triclinic TaNb3P8 (P1, triclinic); PET-OMAD-S+D3(BJ) (machine-learned potential); formation energy per atom -0.83 eV atom⁻¹
trigonal K2TcF6 (P-3m1, trigonal), in the unit cell of Ag2TcF6; r²SCAN (remark: doubtful: the average over energy may be far from the value at the Fermi level itself, and can even change the other way); density of states N(E) averaged over approximately EF ± 0.2 eV 1.653 states/eV per atom
trigonal Ba3NiNb2O9 (P-3m1, trigonal), ε_[11-20] = -0.75%, uniaxial; HSE; largest on-site spin moment 1.744 μB [lab value: unstrained Ba3NiNb2O9 (P-3m1): ordered moment = 1.81 μB (for Ni, 2 K, neutron powder diffraction)]
monoclinic CrPt5 (Pm, monoclinic), uniaxial [010] strain of +2.4%, laterally clamped; PET-OMat-S (machine-learned potential); strain energy Es 8.591 meV/atom; uniaxial stress (+ tensile, − compressive) 7.304 GPa